When CdHgZn2S4 (space group P-42m) is calculated with HSE06, the lattice constant a is 5.629 Å, the lattice constant c is 5.724 Å, the density is 5.237 g/cm³, the mean distance to the nearest neighbour is 2.412 Å, the shortest distance from S to its first shell of neighbours is 2.369 Å and the longest distance from S to its first shell of neighbours is 2.547 Å.
We ran r2SCAN on strontium silver oxide (SrAgO2) (space group C2/m, #12) (+1.2% uniaxial strain along [001]) and found that its lattice constant a is 7.190 Å, its lattice constant b is 9.502 Å, its lattice constant c is 3.630 Å, its density is 6.094 g/cm³, its mean distance to the nearest neighbour is 2.172 Å and its shortest distance from Ag to its first shell of neighbours is 2.053 Å.
When HfZrTiSe6 (space group P312) (at 2 GPa) is calculated with r²SCAN+D3(BJ), the lattice constant a is 6.345 Å, the lattice constant c is 5.936 Å, the density is 6.349 g/cm³, the mean distance to the nearest neighbour is 2.585 Å, the shortest distance from Ti to its first shell of neighbours is 2.566 Å and the longest distance from Ti to its first shell of neighbours is 2.566 Å.
We ran r2SCAN on gallium indium arsenide (GaIn3As4) (space group P2/m, #10) (at 1.5 GPa) and found that its lattice constant a is 6.657 Å, its lattice constant b is 3.884 Å, its lattice constant c is 6.755 Å, its density is 6.788 g/cm³, its mean distance to the nearest neighbour is 2.742 Å and its shortest distance from Ga to its first shell of neighbours is 2.702 Å.
We ran HSE06 on rubidium copper oxide (RbCuO2) (space group Cmcm, #63) and found that its lattice constant a is 4.886 Å, its lattice constant b is 11.94 Å, its lattice constant c is 5.394 Å, its density is 3.822 g/cm³, its mean distance to the nearest neighbour is 2.062 Å and its mean distance from Cu to its 4 nearest neighbours is 1.812 Å. When RbCuO2 (Cmcm) is measured, a = 4.78, b = 12.02, c = 5.43 Å (diffraction, on the paper's own axes).
When potassium lithium lead oxide (K2Li2PbO4) (space group C2/m, #12) is calculated with HSE06, the lattice constant a is 12.13 Å, the lattice constant b is 3.371 Å, the lattice constant c is 6.335 Å, the density is 4.975 g/cm³, the mean distance to the nearest neighbour is 2.159 Å and the β of the conventional cell is 110.6 °.
We ran r2SCAN on intermetallic Ag4Al3 (space group Immm, #71) and found that its lattice constant a is 2.975 Å, its lattice constant b is 3.921 Å, its lattice constant c is 19.62 Å, its density is 7.436 g/cm³, its mean distance to the nearest neighbour is 2.751 Å and its mean distance from Ag to its 12 nearest neighbours is 2.859 Å.
When Sn2PbSi (space group P3m1) (at 1.5 GPa) is calculated with r2SCAN, the lattice constant a is 4.441 Å, the lattice constant c is 14.77 Å, the density is 6.221 g/cm³, the mean distance to the nearest neighbour is 2.659 Å, the shortest distance from Pb to its first shell of neighbours is 2.707 Å and the longest distance from Pb to its first shell of neighbours is 2.877 Å.